hexagonal Si3Ti5
functional: AM05
isotropic shear modulus: 102 GPa
isotropic Young's modulus: 249 GPa
isotropic Poisson's ratio: 0.224
elastic constant C11: 303 GPa
elastic constant C12: 120 GPa
elastic constant C13: 58.0 GPa
observed: shear modulus 96 GPa (single crystal, Hill average of elastic constants measured by resonance), Young's modulus 234 GPa (single crystal, Hill average of elastic constants measured by resonance), Poisson's ratio 0.22 (hexagonal D88 (Mn5Si3 type), single crystal, derived from measured single-crystal elastic constants), C11 285 GPa (hexagonal Si3Ti5, 298 K), C12 106 GPa (single crystal, rectangular parallelepiped resonance), C13 53.4 GPa (single crystal, rectangular parallelepiped resonance)

Al4W in Cm
functional: r2SCAN+rVV10, corrected for spin-orbit coupling
formation energy: -0.13 eV/atom

tetragonal zircon BiO4V in I4_1/amd
functional: vdW-DF-cx
formation energy: -2.04 eV/atom

La3S4 in I-43d
functional: vdW-DF-cx
elastic constant C33: 138 GPa
elastic constant C44: 36.3 GPa
elastic constant C66: 36.3 GPa

rock-salt EuTe
functional: HSEsol
computed band gap: 1.26 eV
observed: optical gap 2.0 eV (NaCl structure, 300 K, absorption edge, optical absorption)

calcite-type BFeO3
functional: r2SCANh
spin moment of Fe: 4.05 μB
observed: ordered moment 4.7 μB (for Fe, at 77 K)

B6Yb in Pm-3m
functional: PBEsol
net magnetic moment: 0.00 μB/atom

CsCl-type AlNi
functional: PBEsol
isotropic shear modulus: 79.6 GPa
isotropic Young's modulus: 207 GPa
isotropic Poisson's ratio: 0.302
elastic constant C11: 227 GPa
elastic constant C12: 148 GPa
elastic constant C13: 148 GPa
observed: shear modulus 76 GPa, Young's modulus 188 GPa, Poisson's ratio 0.307, C11 211.5 GPa (B2), C12 143.2 GPa (single crystal)

Cl4Cs2Cu in Pnma
functional: HSE06
spin moment of Cu: 0.68 μB

spinel MnCr2S4 in Fd-3m
functional: r2SCANh
spin moment of Mn: 4.25 μB
spin moment of Cr: 2.92 μB
observed: ordered moment 4.7 μB (powder, for Mn, 4.2 K, neutron diffraction), ordered moment 3 μB (for Cr, at 4.2 K, by neutron diffraction)

Mn3Ta2O8 in I41/a
functional: HSEsol
computed band gap: 3.72 eV

Ge3V5 in I4/mcm
functional: RPBE
spin moment of V: 0.00 μB

isoferroplatinum (FePt3)
functional: PBE
volume: 14.9 Å³/atom
observed: volume 14.42 Å³/atom (diffraction)

CuSiO3·H2O in R-3
functional: r2SCAN+rVV10
cohesive energy: 4.85 eV per atom

BaB6 in Pm-3m
functional: BLYP
formation energy: -0.46 eV/atom
observed: formation enthalpy -79.6 kcal/mol (298 K)

CaBi2 in Cmcm
functional: vdW-DF-cx
longitudinal speed of sound: 2.92 km/s
transverse speed of sound: 1.59 km/s
Debye temperature: 169 K
observed: Debye temperature 157 K (orthorhombic ZrSi2 type, single crystal, calorimetric, low-temperature specific heat in 500 Oe)

m-LaO4V
functional: r2SCAN+D4
remark: the highest polar mode's
TO phonon at Γ: 889 cm⁻¹

c-BP
functional: revPBE
longitudinal speed of sound: 11.3 km/s
transverse speed of sound: 7.39 km/s
Debye temperature: 1053 K
observed: Debye temperature 985 K

B11 ZrAg in P4/nmm
functional: PET-MAD (a learned potential that was trained on r2SCAN), at its own relaxed structure and not DFT's
volume: 20.1 Å³/atom
observed: volume 19.85 Å³/atom (diffraction)

tetragonal BFe2 in I4/mcm
functional: rVV10
formation energy: -0.26 eV/atom
observed: formation enthalpy -66.89 kJ/mol (powder, 298 K)

infinite-layer LaNiO2
functional: PBE
elastic constant C33: 239 GPa
elastic constant C44: 39.1 GPa
elastic constant C66: 77.3 GPa

LaNi12B6 in Cmc21
functional: LAK
volume: 10.6 Å³/atom
observed: volume 10.37 Å³/atom (diffraction)

Ca2CuO3 in Immm
functional: rVV10
spin moment of Cu: 0.28 μB
observed: ordered moment 0.09 μB (quasi one-dimensional corner-sharing Cu-O chain structure, single crystal, for Cu, zero-field muon spin relaxation)

C15 Fe2Zr in Fd-3m
functional: r2SCAN+D4
formation energy: -0.20 eV/atom
observed: formation enthalpy -75 kJ/mol